When La$_{3}$LuSe$_{6}$ [No. 58] is calculated with vdW-DF-cx, the unit-cell edge length a is 14.579 Å, the b-axis lattice constant is 17.507 Å and the unit cell dimension c is 4.142 Å. When La3LuSe6 (Pnnm) is measured, a = 14.62, b = 17.574, c = 4.154 Å (193 K, diffraction, on the paper's own axes). When 211 MAX phase V$_{2}$AlC is calculated with PBE, the unit-cell edge length a is 2.906 Å and the unit cell dimension c is 13.132 Å. Measurements on V2AlC (P63/mmc) find a = 2.91, c = 13.1 Å (MAX phase, single crystal). We ran AM05 on SrMn$_{2}$As$_{2}$ [No. 164] and found that its unit-cell edge length a is 4.123 Å and its unit cell dimension c is 7.194 Å. As measured, SrMn2As2 (P-3m1) has a = 4.306, c = 7.315 Å (X-ray diffraction). We ran vdW-DF-cx on Rb$_{2}$AgVS$_{4}$ [No. 70] and found that its unit-cell edge length a is 5.741 Å, its b-axis lattice constant is 13.252 Å and its unit cell dimension c is 22.973 Å. When it is measured, a = 5.82, b = 13.359, c = 23.184 Å (diffraction, on the paper's own axes). We ran r2SCAN on CdI2-type MnI$_{2}$ and found that its unit-cell edge length a is 4.157 Å and its unit cell dimension c is 7.127 Å. In the lab, it shows a = 4.16, c = 6.82 Å (CdI2 type). We ran PBE on Fe$_{2}$MnGa [No. 225] and found that its unit-cell edge length a is 5.693 Å. When 1T-ZrS2 [P-3m1] is calculated with r2SCAN+D4, the unit-cell edge length a is 3.680 Å and the unit cell dimension c is 5.934 Å. In the lab, it shows a = 3.68, c = 5.85 Å (CdI2 type). When CuP$_{2}$ [No. 14] is calculated with OFR2, the unit-cell edge length a is 5.755 Å, the b-axis lattice constant is 4.788 Å, the unit cell dimension c is 7.477 Å and the β is 112.58 degrees. As measured, it has a = 5.8, b = 4.806, c = 7.526 Å (X-ray diffraction, on the paper's own axes). When cubic Laves phase LaPt$_{2}$ is calculated with optB86b-vdW, the unit-cell edge length a is 7.803 Å. Experiment gives it a = 7.776 Å (C15). We ran MS2 on mullite-type Bi$_{2}$Ga$_{4}$O$_{9}$ and found that its unit-cell edge length a is 7.932 Å, its b-axis lattice constant is 8.332 Å and its unit cell dimension c is 5.921 Å. Measurements on it find a = 7.93, b = 8.305, c = 5.898 Å (300 K, diffraction, on the paper's own axes). When AuCl$_{3}$ [No. 14] is calculated with HSE06, the unit-cell edge length a is 7.250 Å, the b-axis lattice constant is 11.774 Å, the unit cell dimension c is 6.968 Å and the β is 115.51 degrees. Measurements on it find a = 6.57, b = 11.04, c = 6.44 Å (X-ray cell quoted from Acta Cryst. 11, on the paper's own axes). We ran r2SCAN+rVV10 on CsYCdSe$_{3}$ [No. 63] and found that its unit-cell edge length a is 4.247 Å, its b-axis lattice constant is 15.820 Å and its unit cell dimension c is 11.094 Å. As measured, it has a = 4.239, b = 15.819, c = 11.064 Å (153 K, diffraction, on the paper's own axes). When CsInTe2 [C2/c] is calculated with PBEsol, the unit-cell edge length a is 12.347 Å, the b-axis lattice constant is 12.345 Å, the unit cell dimension c is 18.081 Å and the β is 100.59 degrees. We ran vdW-DF2 on Ge and found that its unit-cell edge length a is 5.961 Å. In the lab, Ge (Fd-3m) shows a = 5.65 Å (diamond, 290 K). When CeIn$_{3}$ [No. 221] is calculated with PBE+D3, the unit-cell edge length a is 4.646 Å. As measured, it has a = 4.689 Å. We ran MS2 on TaFe2 [P63/mmc] and found that its unit-cell edge length a is 4.758 Å and its unit cell dimension c is 7.810 Å. In experiments on it, a = 4.816, c = 7.868 Å (C14).